First-principles data

Cl6 Hg1 Na2 Pb1 (space group R3), +1.5% uniaxial strain along [1-100] by HSE06+BSE -> binding energy of the lowest direct exciton 0.897 eV, energy of the lowest bright exciton 2.830 eV, refractive index at 589 nm with excitons 2.215
B2 Co2 La1 (space group I4/mmm), -3% biaxial strain in the (001) plane, other dimensions held by PBEsol -> lowest optical phonon at the zone centre (negative if imaginary) 140.2 cm⁻¹, resistivity from phonons at 300 K (in the basal plane) 21.16 μΩ cm, resistivity from phonons at 300 K (along c) 12.32 μΩ cm, electron-phonon coupling constant λ 0.303, electrons' mean free path at 300 K 7.923 nm [experiment: unstrained B2 Co2 La1 (I4/mmm): resistivity 70 μΩ cm (polycrystal, 300 K, DC four-probe)]
Au3 Nb4 (space group P6/mmm) by MACE-MPA-0 (machine-learned potential) -> bulk modulus 189 GPa
Na2YBiSe4 (space group P2/m) by MACE-MPA-0 (machine-learned potential) (remark: without LO-TO splitting) -> highest zone-center phonon frequency 201 cm⁻¹
ordered In2S2Te0.5Se0.5 (space group Imm2) by r2SCAN -> mean electron effective mass 0.26 electron masses
Ga2 Ge1 Zr1 (space group I4/mmm) by MS-PBEl -> formation energy -0.49 eV per atom
Al5 As1 Bi2 Se3 (space group Pmm2) by PBEsol+D3(BJ) -> volume 26.6 Å³ per atom
C1 F1 O3 Rb1 Sr1 (space group P-6m2), +2% biaxial strain in the (10-10) plane by LDA -> energy relative to the unstrained cell 3.960 meV/atom, mean in-plane stress, positive in tension 2.093 GPa